Task: estimate the rVV10 result for C7H8Cl2O4 (space group C2) (remark: doubtful).
Answer: conduction-band effective mass 5.10 mₑ

Q: What does WC give for tetragonal Mn2CuNiSe4 (space group P-42m, tetragonal)?
A: The density of states within about 0.2 eV of the Fermi energy is 0.486 states/eV per atom, the spin polarization P close to the Fermi level is 99.85 % and the max. atomic spin moment ms is 3.586 Bohr magnetons.

Q: What does DFT-LDA give for trigonal Ga2Al4AsP5 (space group P3m1, trigonal)?
A: The formation energy from the elements is -0.51 eV per atom.

Q: What does r²SCAN give for α-caesium lead bromide (ε_[001] = -4.5%, uniaxial)?
A: The conduction-band effective mass is 0.22 mₑ.

Task: estimate the HISS result for rhombohedral BaAgAl2 (space group R-3m, rhombohedral) (remark: without LO-TO splitting).
Answer: highest Γ-point phonon frequency 282 1/cm

Q: What does PBEsol+DMFT give for hexagonal CsPdBr3 (space group P63/mmc, hexagonal)?
A: The maximum long-time d-shell magnetic moment in the paramagnetic phase is 1.219 Bohr magnetons and the max. instantaneous d moment is 1.394 Bohr magnetons.

Task: estimate the r2SCAN+SOC result for rhombohedral NaUO4 (space group R-3m, rhombohedral) ((0001) biaxial strain, ε = +1.2%).
Answer: volume per atom 13.4 Å3/atom
When unstrained NaUO4 (R-3m) is measured, the volume is 13.28 Å³/atom (diffraction).

Task: estimate the HSE06+D3 result for monoclinic Sn2PtS6 (space group C2/m, monoclinic) ((001) biaxial strain, ε = -1.5%).
Answer: calculated band-gap energy 2.29 eV

Q: What does r²SCAN give for trigonal PdCo2PtIn2 (space group P3m1, trigonal)?
A: The incompressibility is 129 GPa.

Task: estimate the optB88-vdW result for rhombohedral ordered TiS0.5Se0.5Te (space group R3m, rhombohedral).
Answer: calculated band-gap energy 0.22 eV

Task: estimate the PET-MAD-S 1.6 (machine-learned potential) result for trigonal W2MoSiC4 (space group P3m1, trigonal) (40% unlike-species pairs, P3m1 ordering).
Answer: energy per atom referenced to the P3m1-ordered phase with 20% unlike pairs -1.775 meV/atom

Q: What does DD-RSH-CAM give for cubic pyrochlore calcium pyrotantalate ((001) biaxial strain, ε = +2%)?
A: The calculated minimum direct energy gap is 4.463 eV.

Task: estimate the MACE-MPA-0 (machine-learned potential) result for orthorhombic ordered Mg0.4Zn0.6S (space group Imm2, orthorhombic) (ε_[010] = +0.5%, uniaxial).
Answer: strain energy per atom 0.115 meV/atom and uniaxial tensile stress (negative in compression) 0.339 GPa

Q: What does HSE give for Sr2GeO2Te2 (space group C2/m)?
A: The volume per atom is 23.2 Å3/atom.

Q: What does MGGAC give for tetragonal Sr2OTe (space group P4/nmm, tetragonal) (6 GPa)?
A: The conduction-band effective mass is 0.34 mₑ.

Task: estimate the r2SCAN+D3(BJ) result for triclinic C10H6Te2 (space group P-1, triclinic) (-3.6% (001) biaxial strain, out-of-plane dimension fixed).
Answer: conduction-band effective mass 1.45 mₑ

Task: estimate the r2SCAN+SOC result for tetragonal Zr2Ir3CuSi4 (space group P-4m2, tetragonal) ((001) biaxial strain, ε = +3%).
Answer: density of states within about 0.2 eV of the Fermi energy 0.452 states/eV per atom

Task: estimate the GGA-PBEsol result for AuAl8 (space group I4/mmm).
Answer: calculated band-gap energy 0.00 eV

Task: estimate the PET-OMat-S (machine-learned potential) result for pyrochlore Y2Mo2O7 (10 GPa).
Answer: volume per atom 12.1 Å3/atom
In experiments on Y2Mo2O7 (Fd-3m) at ambient pressure, the volume is 12.17 Å³/atom (diffraction).

Q: What does r²SCAN give for monoclinic Y3ScGeBiSe2 (space group Pm, monoclinic)?
A: The volume per atom is 25.5 Å3/atom.

Task: estimate the evGW0@PBEsol result for K2LiAg3V2O8 (space group P-4) (+2% biaxial strain in the (001) plane).
Answer: calculated band-gap energy 3.44 eV

Task: estimate the MACE-MPA-0 (machine-learned potential) result for trigonal RbCdSbCl6 (space group P312, trigonal) ((0001) biaxial strain, ε = +2.4%).
Answer: volume per atom 35.2 Å3/atom

Task: estimate the HSE result for orthorhombic CaLaGaSn (space group Amm2, orthorhombic).
Answer: shear sound speed (polycrystalline) 2.501 km/s and θD^el 267.0 K

Q: What does HSE give for KVCl6 (space group F-43m)?
A: The formation energy from the elements is -1.29 eV per atom.

Task: estimate the r²SCAN result for cubic Y6Ga2N (space group Fm-3m, cubic).
Answer: formation energy from the elements -0.71 eV per atom

Q: What does r²SCAN give for orthorhombic CdInBr3 (space group Pnma, orthorhombic)?
A: The formation energy from the elements is -1.05 eV per atom.

Q: What does PET-OMat-S (machine-learned potential) give for tetragonal Ta2PtSiGe (space group I4/m, tetragonal)?
A: The formation energy from the elements is -0.34 eV per atom.

Task: estimate the r²SCAN result for tetragonal WAu4 (space group I4/m, tetragonal).
Answer: lattice parameter a 6.383 Å, unit-cell edge length c 4.172 Å, mass per unit volume 18.99 g cm⁻³ and mean nearest-neighbour (NN) spacing 2.829 Å

Task: estimate the GW (G0W0@HSE06) result for Na2La2SbCl5 (space group I4/mmm).
Answer: calculated band-gap energy 0.86 eV

Task: estimate the WC result for tetrataenite (FeNi) (ε_[001] = -2.4%, uniaxial).
Answer: magnetic moment per atom 1.60 μB/atom
Measurements on unstrained Fe0.5Ni0.5 (alloy, Fm-3m) find a saturation moment per atom of 1.69 μB (experimental value quoted from Swartzendruber et al.).

Q: What does M06-SX give for Ga3BP4 (space group I-42m)?
A: The calculated band-gap energy is 1.92 eV.

Q: What does DFT-LDA give for trigonal PdNi3Au3In5 (space group P3m1, trigonal)?
A: The density of states within about 0.4 eV of the Fermi energy is 0.476 states/eV per atom.